SevenNet-l3i5 (machine-learned potential) predicts that TaMo4 (Fmmm) has a volume of 16 Å³ per atom.
PBE gives the (10-10) face of wurtzite aluminum phosphide (6.7 Å thin film) an electron affinity of 3.9 eV.
PET-MAD-S 1.6 (machine-learned potential) predicts that the (001) face of FeSi-type osmium monosilicide (No. 198) (9.5 Å thin film) has a surface energy of 3.1 J/m².
PBE predicts that the (010) face of AuPtSn8 (No. 21) (11.8 Å thin film) has a density of states within about 0.2 eV of the Fermi level of 0.458 states/eV per atom.
PBE gives Fe6AlInC2 (Fm-3m) (remark: doubtful: it includes the strain energy of another functional's geometry) an energy of mixing from Fe3AlC and Fe3InC in the Pm-3m structure of 9.086 meV/atom.
Experimentally, GaAs (F-43m) has a volume of 22.59 Å³/atom (diffraction). PET-OMat-S (machine-learned potential) gives rock-salt GaAs (Fm-3m) a volume of 20 Å³ per atom.
MACE-MPA-0 (machine-learned potential) gives Ag5CuSn2 (Pm) a formation energy of 0.0 eV per atom.
PBEsol+D3 gives Al2GaIn3N6 (No. 8) a volume of 13 Å³ per atom.
PBE predicts that the (100) surface of TiPd2Ag (Pmmn) (6.9 Å film) has a mean distance to the nearest neighbour of 2.686 Å, a distance between the film's outermost nuclei of 5.059 Å and a shortest distance between two atoms of 2.605 Å.
PW91 predicts that the (001) face of zinc metaphosphate (No. 15) (7.1 Å thin film) (remark: doubtful: it includes the strain energy of another functional's geometry) has a surface energy of 1.2 J/m².
r2SCAN gives Y substituting for Ca in CaSi2 (C2/m) (1 in 12) a substitution energy of -0.2 eV.
PBE gives the (11-20) face of caesium oxide (No. 166) (10.7 Å thin film) a mean distance to the nearest neighbour of 2.705 Å, a distance between the film's outermost nuclei of 8.839 Å and a shortest distance between two atoms of 2.584 Å.
r2SCAN predicts that the (100) face of scandium aluminate (No. 12) (12.5 Å thin film) (remark: doubtful: it includes the strain energy of another functional's geometry) has a surface energy of 0.7 J/m².
SevenNet-l3i5 (machine-learned potential) gives Ag6AsPO8 (P23) a formation energy of -0.8 eV per atom.
PET-OMat-S (machine-learned potential) gives S at the Br position in Br3GaLa3 (No. 221) (substitution level 1/12) a substitution energy of -0.5 eV.
PBE gives FeAsS (P21/c) (remark: doubtful: it includes the strain energy of another functional's geometry) a formation energy of -0.4 eV per atom.
Measurements on SrHfO3 (orthorhombic perovskite, Pnma) find a longitudinal speed of sound of 6118 m/s (ceramic, 298 K, 91% dense, ultrasonic pulse-echo), a transverse speed of sound of 3531 m/s (ceramic, 298 K, 91% dense, ultrasonic pulse-echo) and a Debye temperature of 490 K (ceramic, from elastic constants, 91% dense, ultrasonic pulse-echo). PBE+U gives cubic strontium hafnate a longitudinal speed of sound in a polycrystal of 6.385 km/s, a transverse speed of sound in a polycrystal of 3.714 km/s and an elastic Debye temperature of 506.1 K.
MACE-MPA-0 (machine-learned potential) predicts that Al6In3Zn (No. 1) has a formation energy of 0.1 eV per atom.
PBE+D3(BJ) gives P at the Se position in S2Se2TiZr (No. 164) (12.5% P doping) a lattice constant a of 3.551 Å, a lattice constant c of 11.49 Å, a mean distance from the doped site to its 3 nearest neighbours of 2.433 Å and a change in volume per atom of -1.490 %.
PBE gives the (110) face of CsCl-type HgLa (No. 221) (8.3 Å thin film) a mean distance to the nearest neighbour of 3.314 Å, a distance between the film's outermost nuclei of 5.361 Å and a shortest distance between two atoms of 3.308 Å.
PBEsol gives the (11-20) face of Cd3Hg2S3Se2 (No. 160) (8.6 Å thin film) an ionization potential of 5.7 eV.
As measured, YTaO4 (P2/c) has a volume of 12.22 Å³/atom (diffraction). MACE-MPA-0+D3(BJ) (machine-learned potential) gives yttrium tantalate (No. 14) a volume of 13 Å³ per atom.
PET-OMat-S (machine-learned potential) predicts that Zn at the In position in indium antimonide (No. 156) (substitution level 1/18) has a substitution energy of 0.3 eV.
PBEsol gives a two-dimensional structure of Ga2SeTe (remark: doubtful) an electron affinity of 3.8 eV.